DFT results

Within r2SCAN meta-GGA, SmTh3Sn12 [No. 123] is found to have a heat of formation of -0.4 eV/atom.
Within r2SCAN meta-GGA, the (10-11) face of kotulskite (PdTe) [No. 194] is found to have a work function Φ of 4.8 eV.
When ZnSiAs2 (I-42d) is measured, the band gap is 1.7 eV. Within evGW0, chalcopyrite ZnSiAs2 is found to have a computed band-gap energy of 2.0 eV.
Ba2Ta5O9 [P4/mmm] was studied in r2SCAN meta-GGA, where its volume equals 13 Å3/atom.
Within r2SCAN meta-GGA, Ag2GaBO4 [No. 82] is found to have a bulk elastic modulus of 153 GPa.
Within r2SCAN meta-GGA, the (100) face of RbAu3Ga2 [No. 62] is found to have a work function Φ of 3.0 eV.
Within r2SCAN meta-GGA, the (10-10) face of Mn3Pt [No. 194] is found to have an E_surf of 1.7 J/m².
Within r2SCAN meta-GGA, Sc3CBi [Pm-3m] is found to have a bulk elastic modulus of 99 GPa.
Ti3GeO8 [C222] was studied in r2SCAN+rVV10, where its heat of formation equals -3.0 eV/atom.
CaCrTeO6 [P-31c] was studied in r2SCAN meta-GGA, where its modulus of rigidity (G) equals 55 GPa and its modulus of elasticity equals 142 GPa.
Pb3Zn2O8 [No. 12] was studied in AMSET (on r2SCAN's bands), where its electron mobility (μe) in the PD equals 486.9 cm²/(V s) and its μp in the photodiode equals 6.0 cm²/(V s).
Cu2CoO4 [No. 227] was studied in r2SCAN+U, where its heat of formation equals -0.9 eV/atom.
Pr2Ni2Cd [No. 127] was studied in r2SCAN with the coupling to phonons, where its γ (r2SCAN) equals 10.80 mJ/(mol K²).
Within Meep, on r2SCAN, BaPdBi [No. 62] is found to have a 365 nm extinction ratio as a wire-grid polarizer of 25.5 dB and a wire-grid polarizer transmittance at 365 nm of 65 %.
Within r2SCAN+rVV10, the (010) face of MgCd2Te3 [No. 9] is found to have an E_surf of 0.4 J/m².
Within linear response in PBEsol, Pr12Ni6Ge [No. 204] is found to have a λ of 0.89.